Computed values

Crystal	Space group	System	Theory	Remark	Result	measured
(11-20) Ti4AlC2S surface	P-6m2, #187	film thickness 4.7 Å	HISS	-	work function 3.92 eV	-
(110) CdSiP2 chalcopyrite surface	-	film thickness 6.0 Å	PBEsol	-	electron affinity 4.82 eV	-
TaNi3	R-3m	(0001) surface, 6.4 Å film	PBEsol	-	calculated band gap 0.00 eV	-
(100) AgIBr2 surface	C2/m, #12	film thickness 7.4 Å	LDA (VWN)	doubtful: it includes the strain energy of another functional's geometry	surface energy 0.15 J/m²	-
Sr2PdCu4Sb3	C222, #21	Bi replacing Sb (Bi_Sb) (4-fold site), 1 out of 9	r²SCAN+SOC	-	density of states within about 0.4 eV of the Fermi level 0.272 states/eV per atom	-
Pt4Ni3Sn	I4/mmm, #139	-	PBEsol	-	transverse speed of sound in a polycrystal 2.192 km/s; elastic Debye temperature 305.4 K	-
Mg5Sc3	Cmmm	Zr substituting for Sc (14-fold site), 1 in 12	LDA	-	density of states within about 0.4 eV of the Fermi level 0.904 states/eV per atom	-
BaSrF2	-	(11-20) film, about 9 Å thick (on the ordered crystal's own axes)	rev-vdW-DF2	-	work function 2.11 eV	-
BaMnP	P4/nmm, #129	As replacing P (As_P), 1 out of 8	BEEF-vdW	-	density of states within about 0.4 eV of the Fermi level 0.726 states/eV per atom; spin polarisation near the Fermi level -23.60 %; net spin moment of the cell 12.4 μB; largest spin moment on one atom 1.648 μB	-
La5PtZn4	P4/mmm, #123	-	r²SCAN+SOC	doubtful: it includes the strain energy of another functional's geometry	formation energy -0.49 eV per atom	-
Al2O3	Pbcn	Pb substituting for Al, 1 in 16	PBEsol+D3(BJ)	doubtful: it includes the strain energy of another functional's geometry	substitution energy 7.72 eV	-
Mg2TiO4	Pbam, #55	neutral Mg antisite on the Ti site (Mg_Ti), 28-atom simulation cell	optPBE-vdW	doubtful: the moment doesn't fit the electron count, so bands are partly filled on this k-mesh	net spin moment of the cell 1.557 μB; largest spin moment on one atom 0.175 μB	-
Ti6CuAl5	Cmmm, #65	-	r²SCAN	-	lattice constant a 3.920 Å; lattice constant b 11.71 Å; lattice constant c 8.203 Å	-
Ti4TaNb3Ru8	R-3m	W substituting for Ti (site 1 of 2), 25% W	PBEsol	-	density of states within about 0.4 eV of the Fermi level 0.767 states/eV per atom	-
Au4Cu2Zn3	-	(001)-oriented film, ~12 Å thick, indexed on the ordered crystal's axes, outermost Au replaced by Cd	vdW-DF-cx	-	work function 3.86 eV	-
La3InSn3	P-1	neutral In vacancy, 28-atom cell, from the pure elements	r²SCAN+SOC	doubtful: it includes the strain energy of another functional's geometry	formation energy 1.02 eV	-
(010) B3PAsSb surface	Cm, #8	film thickness 3.4 Å	HISS+SOC	-	calculated band gap 2.28 eV	-
MnFe6Al5	Cmmm	-	SCAN+rVV10	doubtful	net magnetic moment 0.39 μB per atom	-
(100) Hf3CSb surface	Cmcm, #63	film thickness 5.2 Å	r²SCAN	-	density of states within about 0.2 eV of the Fermi level 0.851 states/eV per atom	-
Hf2Ta5MoC6	P1	neutral Ta vacancy (site 4 of 5), 28-atom cell	AM05	-	density of states within about 0.4 eV of the Fermi level 0.340 states/eV per atom	-
MgZnIn2Si2N6	P1, #1	-	PBEsol	-	mean distance from Mg to its 4 nearest neighbours 2.083 Å	-
La2ZnCrO6	R-3	(11-20) surface, 11.1 Å film	PBEsol	-	ionization potential 4.60 eV	-
stannite Cu2CdSiTe4	-	Se replacing Cu (Se_Cu), 1 out of 8	PBEsol	doubtful: the moment doesn't fit the electron count, so bands are partly filled on this k-mesh	net spin moment of the cell 0.594 μB; largest spin moment on one atom 0.146 μB	-
AgBi3S5	C2/m	-	PBEsol	-	calculated widest gap near the Fermi level 0.397 eV; calculated gap between filled and empty levels 0.397 eV	band gap = 0.6 eV (polycrystal, 295 K, diffuse reflectance absorption edge)